Computed values

We ran r2SCAN+D3(BJ) on InB7P6As2 [P3m1] (+1.6% biaxial strain in the (0001) plane) and found that its atomic volume is 14 Å^3/atom.
When the calcium palladium aluminum germanide CaPdAlGe [No. 160] is calculated with GGA-PBEsol, the atomic volume is 20 Å^3/atom.
We ran mBEEF on the cesium potassium lithium antimonide CsKLiSb [No. 11] and found that its atomic volume is 39 Å^3/atom.
We ran vdW-DF-C09 on the cesium niobium sulfide CsNbS2 [No. 187] and found that its atomic volume is 22 Å^3/atom.
We ran r²SCAN on intermetallic Nb2Ni2Zn3 [No. 12] (+1% uniaxial strain parallel to [010]) and found that its atomic volume is 14 Å^3/atom.
We ran GGA-PBEsol on ordered InP0.25As0.25Sb0.5 [No. 39] (pressurized to 2 GPa) and found that its atomic volume is 29 Å^3/atom.
We ran GGA-PBEsol on intermetallic Zr8Pt [No. 139] and found that its atomic volume is 21 Å^3/atom.
We ran PBEsol+D3(BJ) on CsKTeF6 [No. 149] and found that its atomic volume is 22 Å^3/atom.
We ran r²SCAN on intermetallic Mn3CoGa4 [No. 123] (remark: doubtful) and found that its atomic volume is 13 Å^3/atom.
We ran GGA-PBEsol on Ga2Al5Sb7 [R3m] and found that its atomic volume is 29 Å^3/atom.
When Ti4N3 [I4/mmm] (at 5 GPa) is calculated with GFN1-xTB (tight binding), the atomic volume is 10 Å^3/atom.
We ran r2SCAN+rVV10 on ZrGeTe4 [No. 36] (pressurized to 1.5 GPa) and found that its atomic volume is 29 Å^3/atom. Measurements on ZrGeTe4 (Cmc21) at ambient pressure find a volume of 29.04 Å³/atom (150 K, diffraction).
When BiInTe3 [R3m] is calculated with r²SCAN, the atomic volume is 32 Å^3/atom.
We ran HSE06+D3 on HfOI2 [No. 160] (pressurized to 1.5 GPa) and found that its atomic volume is 23 Å^3/atom.
When C2F6Br5SeTa [Cmc21] is calculated with rVV10, the atomic volume is 23 Å^3/atom.
When intermetallic CrZn3 [No. 139] (spin-unpolarized) is calculated with GGA-PBEsol, the atomic volume is 13 Å^3/atom.
We ran GGA-PBEsol on Hg2ZnSeTe2 [No. 156] (pressurized to 6 GPa) and found that its atomic volume is 27 Å^3/atom.
When strontium metatantalate [No. 12] ((100)-plane biaxial strain: +1%) is calculated with SevenNet-l3i5 (machine-learned potential), the atomic volume is 15 Å^3/atom. Measurements on unstrained SrTa2O6 (Pnma) find a volume of 13.12 Å³/atom (diffraction).
We ran PET-OMAD-S (machine-learned potential) on TiZrCN [R3m] (-0.8% uniaxial strain along [1-100]) and found that its atomic volume is 11 Å^3/atom.
When AgIn3Sb2Te2 [No. 115] is calculated with PET-MAD-S 1.6 (machine-learned potential), the atomic volume is 35 Å^3/atom.
We ran MACE-MPA-0 (machine-learned potential) on intermetallic Rh2Co3PtAl2 [No. 47] and found that its atomic volume is 13 Å^3/atom.
When ScIn2SiSe2 [No. 15] (pressurized to 1 GPa) is calculated with CHGNet 0.3.0 (machine-learned potential), the atomic volume is 24 Å^3/atom.
When tin diselenide [No. 166] is calculated with LDA, the atomic volume is 25 Å^3/atom. When SnSe2 (P-3m1) is measured, the volume is 25.74 Å³/atom (diffraction).
We ran r²SCAN on the cobalt platinum fluoride CoPtF6 [No. 163] and found that its atomic volume is 12 Å^3/atom. Experiment gives CoPtF6 (R-3) a volume of 12.46 Å³/atom (diffraction).